Simulation summary

Pt₂Pd₂GeSi₃ (space group #6), (001) biaxial strain, ε = -0.8% by PET-MAD-S 1.6 (machine-learned potential) => atomic volume 15.1 A^3/atom
Sc6MgCdC2 (space group Fm-3m) by PBE => atomic volume 19.3 A^3/atom
Cu₄Cd₄AsP₃ (space group #215) by MACE-MPA-0 (machine-learned potential) => atomic volume 18.8 A^3/atom
PdNiGe (space group #38) by PBE => atomic volume 13.9 A^3/atom
MgSnO₃ (space group #221) by r2SCAN => atomic volume 12.6 A^3/atom
KNbO₃ (space group #221) by vdW-DF-C09 => atomic volume 12.7 A^3/atom; vs lab value: KNbO3 (P4mm): volume 12.98 Å³/atom (diffraction)
Y2CuO4 (space group I4/mmm), at 8 GPa by PBEsol => atomic volume 11.5 A^3/atom
TaWCr2P4 (space group Amm2) by PET-OMat-S (machine-learned potential) => atomic volume 13.8 A^3/atom
antifluorite K2ReCl6 (space group Fm-3m) by PBEsol => atomic volume 25.9 A^3/atom; vs lab value: volume 26.64 Å³/atom (diffraction)
stannite-type Cu₂CoSiS₄, at 2.5 gigapascals by PBEsol => atomic volume 16.5 A^3/atom; vs lab value: Cu2CoSiS4 (I-42m) at ambient pressure: volume 17.87 Å³/atom (diffraction)
In₂SbAlAs₄ (space group #156) by PET-OMat-S (machine-learned potential) => atomic volume 29.2 A^3/atom
Co₃V₄Sn₄ (space group #156) by SevenNet-0 (machine-learned potential) => atomic volume 15.8 A^3/atom
SnGe₆Si (space group #8), (001) biaxial strain, ε = -1.5% by GFN1-xTB (tight binding) => atomic volume 24.5 A^3/atom
tetragonal PbTiO3 (space group P4mm), -1.6% biaxial strain in the (001) plane by revTPSS (remark: doubtful: it relaxed to a cell whose proportions differ from the given one's by over 8%) => atomic volume 12.3 A^3/atom; vs lab value: unstrained PbTiO3 (P4mm): volume 12.66 Å³/atom (90 K, diffraction)
KAgCl₂ (space group #164) by PBE+D4 => atomic volume 25.5 A^3/atom
Ba₂H₆CoO₆ (space group #14), (010) biaxial strain, ε = +2.4% by SevenNet-l3i5 (machine-learned potential) => atomic volume 11.4 A^3/atom; vs lab value: unstrained Ba2H6CoO6 (P21/c): volume 10.73 Å³/atom (298 K, diffraction)
wurtzite SiGe by PBEsol => atomic volume 21.2 A^3/atom
Cd2Ga2O5 (space group P-3m1) by LDA => atomic volume 11.2 A^3/atom
cubic BaTiO₃, uniaxial [110] strain of -1.6% by SevenNet-l3i5 (machine-learned potential) => atomic volume 13.0 A^3/atom; vs lab value: unstrained BaTiO3 (Pm-3m): volume 12.86 Å³/atom (diffraction)
delafossite ScCuO₂ (space group #166), at 4.5 gigapascals by r2SCAN => atomic volume 12.4 A^3/atom; vs lab value: ScCuO2 (R-3m) at ambient pressure: volume 12.75 Å³/atom (diffraction)
InGaTe₂ (space group #23) by MACE-MPA-0 (machine-learned potential) => atomic volume 31.3 A^3/atom
TaW (space group R-3m) by LDA => atomic volume 16.7 A^3/atom
Ga2S2Te (space group I41md) by PBE => atomic volume 27.0 A^3/atom
cubic ZnS by PET-OMat-S+D3(BJ) (machine-learned potential) => atomic volume 19.5 A^3/atom; vs lab value: volume 19.84 Å³/atom (diffraction)